Task: estimate the PBE result for the (100) surface of ZrTiSi2 in Pmn21 (3.7 Å film).
Answer: work function 4.01 eV

Q: What does PBEsol give for a (001) film of LuBi (about 12 Å thick)?
A: The work function is 4.17 eV.

Q: What does PBE+D3(BJ) give for a two-dimensional crystal of α-titanous chloride (2L)?
A: The work function is 5.21 eV.

Q: What does PBE give for the (101) surface of La2Cu2In in P4/mbm (7.1 Å film)?
A: The work function is 2.87 eV.

Task: estimate the r²SCAN+SOC result for the (11-20) surface of CoNiGeSi3 in R3m (3.9 Å film).
Answer: work function 4.68 eV

Task: estimate the PBEsol result for a (110) slab of HfTiN2 in P4/mmm (6.6 Å thick film).
Answer: work function 2.50 eV

Q: What does r2SCAN give for a (101) slab of Cu2TlSe2 in I4/mmm (11.0 Å thick film)?
A: The work function is 5.35 eV.

Q: What does PW91 give for a (010) slab of In4Sn in C2/m (7.1 Å thick film)?
A: The work function is 4.04 eV.

Q: What does r2SCAN give for a (100) slab of Ti2Mo2CN in Imm2 (6.3 Å thick film)?
A: The work function is 3.82 eV.

Q: What does PBEsol give for a (010) slab of BaSr in Cmmm (10.1 Å thick film)?
A: The work function is 2.58 eV.

Task: estimate the PBEsol result for a (100)-oriented slab of molybdenum(IV) oxide (~9 Å thick, outermost O replaced by Se).
Answer: work function 4.94 eV

Q: What does optB88-vdW give for a (11-20) slab of WC-type niobium(III) nitride in P-6m2 (8.8 Å thick film)?
A: The work function is 4.38 eV.
Measurements on NbN (phase not stated) find a work function of 3.92 eV.

Task: estimate the PBEsol result for a (010) slab of NbWMo in Fmm2 (6.8 Å thick film).
Answer: work function 4.80 eV

Task: estimate the PBE result for a (10-10) slab of hafnium monosilicide in P6_3/mmc (9.7 Å thick film).
Answer: work function 4.47 eV

Task: estimate the rVV10 result for a (11-20) slab of NiAs-type ferrous telluride (8.0 Å thick film).
Answer: work function 4.69 eV
Measurements on FeTe (P4/nmm) find a work function of 4.43 eV (film, 10 layers, (001) face, UPS).

Q: What does LDA give for a (100) slab of InAl3As4 in I4/mmm (13.4 Å thick film)?
A: The work function is 4.70 eV.